DFT results

With r2SCAN+U, we obtain for SrLaMnNbO6 in Pc a maximum magnetic moment on an individual atom of 4.21 Bohr magnetons, a magnetization of 0.00 T and an E(lowest non-FM order) − E(FM) of -7 meV per magnetic atom.
Calculations on MnFeCo6 in Amm2 with r2SCAN meta-GGA yield a maximum magnetic moment on an individual atom of 3.37 Bohr magnetons, a magnetization of 2.27 T, an absolute DOS spin polarization at E_F of 59 % and an E(lowest non-FM order) − E(FM) of 140 meV per magnetic atom.
With r2SCAN meta-GGA, we obtain for TaNb2VTe8 in R3m (remark: the magnetic order is undecided) a maximum magnetic moment on an individual atom of 1.34 Bohr magnetons, a magnetization of 0.13 T, an absolute DOS spin polarization at E_F of 2 % and an E(lowest non-FM order) − E(FM) of 0.0 meV per magnetic atom.
Calculations on CoRu6Si in P4/mmm with r2SCAN meta-GGA yield a maximum magnetic moment on an individual atom of 1.76 Bohr magnetons, a magnetization of 0.00 T, an absolute DOS spin polarization at E_F of 0.00 % and an E(lowest non-FM order) − E(FM) of -40 meV per magnetic atom.
With r2SCAN meta-GGA, we obtain for PuFeAl in C2/m a maximum magnetic moment on an individual atom of 4.39 Bohr magnetons, a magnetization of 0.73 T and an absolute DOS spin polarization at E_F of 57 %.
Calculations on Y2TiAl3 in R-3m with r2SCAN meta-GGA yield a maximum magnetic moment on an individual atom of 0.69 Bohr magnetons, a magnetization of 0.00 T, an absolute DOS spin polarization at E_F of 0.00 % and an E(lowest non-FM order) − E(FM) of -22 meV per magnetic atom.
With r2SCAN+rVV10, we obtain for Y2In in P63/mmc (remark: the magnetic order is undecided) a maximum magnetic moment on an individual atom of 0.33 Bohr magnetons, a magnetization of 0.00 T, an absolute DOS spin polarization at E_F of 0.00 % and an E(lowest non-FM order) − E(FM) of -2 meV per magnetic atom.
Experimentally, LiCrGe2O6 (P21/c) has an ordered moment of 2.33 μB (for Cr). With r2SCAN+U, we obtain for LiCrGe2O6 in C2/c (remark: the magnetic order is undecided) a maximum magnetic moment on an individual atom of 2.39 Bohr magnetons, a magnetization of 0.31 T and an E(lowest non-FM order) − E(FM) of 0.0 meV per magnetic atom.
With r2SCAN+U, we obtain for Sr2Cu(BO3)2 in P21/c (remark: the magnetic order is undecided) a maximum magnetic moment on an individual atom of 0.68 Bohr magnetons, a magnetization of 0.09 T and an E(lowest non-FM order) − E(FM) of 0.0 meV per magnetic atom.
Calculations on Bi3Cu2Sb3O14 in R-3m with r2SCAN+rVV10 (remark: the magnetic order is undecided) yield a maximum magnetic moment on an individual atom of 0.78 Bohr magnetons, a magnetization of 0.08 T, an absolute DOS spin polarization at E_F of 100 % and an E(lowest non-FM order) − E(FM) of 2 meV per magnetic atom.
Calculations on Y2Fe5Ni3B2 in P6mm with r2SCAN meta-GGA yield a maximum magnetic moment on an individual atom of 2.93 Bohr magnetons, a magnetization of 0.00 T, an absolute DOS spin polarization at E_F of 0.00 % and an E(lowest non-FM order) − E(FM) of -12 meV per magnetic atom.
Calculations on KTa2Te4 in Pmm2 with r2SCAN+rVV10 yield a maximum magnetic moment on an individual atom of 0.33 Bohr magnetons, a magnetization of 0.00 T and an E(lowest non-FM order) − E(FM) of -21 meV per magnetic atom.